First-principles data

[HSE06 hybrid DFT] hexagonal Sc2MgC2 (P-6m2, hexagonal), (0001)-plane biaxial strain: +1%: calculated band-gap energy = 0.73 eV
[r2SCAN meta-GGA] tetragonal Co2YSi2 (I4/mmm, tetragonal), with the lattice vectors of YCo2Ge2: calculated band-gap energy = 0.00 eV
[DFT (PBEsol)] Sn3Ge3N8 (R3), -0.8% biaxial strain in the (0001) plane: a-axis length = 9.976 Å, length of lattice vector c = 6.271 Å, density = 6.323 g/cc, average nearest-neighbor distance = 1.891 Å, shortest bond length from Sn to its first coordination sphere = 1.984 Å, longest Sn–neighbour distance in the first coordination sphere = 2.042 Å
[DFT (PBEsol)] spinel tricobalt tetrasulfide, (001)-plane biaxial strain: +1.5%: average volume per atom = 13.9 Å³/atom [expt.: unstrained Co3S4 (Fd-3m): volume = 14.91 Å³/atom (diffraction)]
[MACE-MPA-0 (machine-learned potential)] Sc2BN3 (P-3m1): average volume per atom = 9.7 Å³/atom
[SevenNet-0 (machine-learned potential)] cubic SnTiCaPbO6 (F-43m, cubic): formation energy per atom = -2.24 eV atom⁻¹
[DFT (PBE)] rhombohedral SnMn3N (R-3m, rhombohedral), (0001)-plane biaxial strain: +0.8%: total magnetic moment per atom = 0.00 μB/atom [expt.: unstrained SnMn3N (perovskite, Pm-3m): saturation moment per atom = 0.396 μB (ferromagnetic, per Mn atom)]
[RPBE] orthorhombic FeAuSe2 (Amm2, orthorhombic): total magnetic moment per atom = 0.80 μB/atom
[MACE-MPA-0 (machine-learned potential)] orthorhombic copper stannate (Pca2_1, orthorhombic): polycrystalline shear modulus in the Voigt-Reuss-Hill approximation = 58.62 GPa, Young's modulus (Voigt–Reuss–Hill average) = 153.1 GPa, Poisson's ratio (Hill) = 0.305, longitudinal sound velocity vl (polycrystalline) = 5.559 km s⁻¹, polycrystalline transverse sound velocity = 2.942 km s⁻¹, Debye temperature from elastic constants = 436.4 K
[DFT (PBE)] pseudobrookite-type magnesium dititanate: longest Ti–neighbour distance in the first coordination sphere = 2.212 Å
[PBE+D3(BJ)] trigonal Al8Te3Se3S2 (P3m1, trigonal): formation energy per atom = -0.53 eV atom⁻¹
[rev-vdW-DF2] trigonal Mo2W2Se3Te5 (P3m1, trigonal), (0001)-plane biaxial strain: -0.8%: strain along the (0001) plane normal = 0.392 %